Computed values

Compound, Space group, Case, measured, Functional, Remark, Highest phonon wavenumber at q = 0 (without LO–TO splitting) [1/cm]
In2Si2S3O3, P1, +2% uniaxial strain along [001], -, PBEsol, without LO-TO splitting, 849
C40 CrSi2, P6_222, +1.5% uniaxial strain along [11-20], "CrSi2 (P6222): highest zone-centre phonon 456 cm⁻¹ (the highest Raman-active mode, at 295 K, by Raman spectroscopy, on a single crystal)", PBEsol, without LO-TO splitting, 483
SnPS3, R-3, -2% uniaxial strain along [11-20], -, rVV10, without LO-TO splitting, 522
Ni3Co, Pm-3m, on the lattice of Ni3Sn, -, HISS, "doubtful: the run may have ended in a false, metastable or unconverged electronic or spin state; without LO-TO splitting", 248
rutile SnO2, P42/mnm, -, "highest zone-centre phonon 782 cm⁻¹ (rutile, single crystal, B2g, Raman active)", PET-OMAD-S (machine-learned potential), without LO-TO splitting, 723
L12-ordered AgCu3, -, on the lattice of PdCu3, -, HSEsol, without LO-TO splitting, 248
Ta4Mo, R-3m, -, -, PBEsol, without LO-TO splitting, 207
Ba2SrAs2, P-3m1, +1.5% biaxial strain in the (0001) plane, -, LDA, without LO-TO splitting, 141
NiAgIn4, P4/mmm, -, -, PBEsol, without LO-TO splitting, 188
TaSi2, Fddd, -, -, HISS, without LO-TO splitting, 468
CaWO4, I41/a, +1.12% shear strain between [110] and [001], unstrained CaWO4 (I41/a): highest zone-centre phonon 910 cm⁻¹ (spontaneous Raman), r2SCAN, without LO-TO splitting, 925
KB2SbO6, R-3, -, -, SevenNet-l3i5 (machine-learned potential), without LO-TO splitting, 1177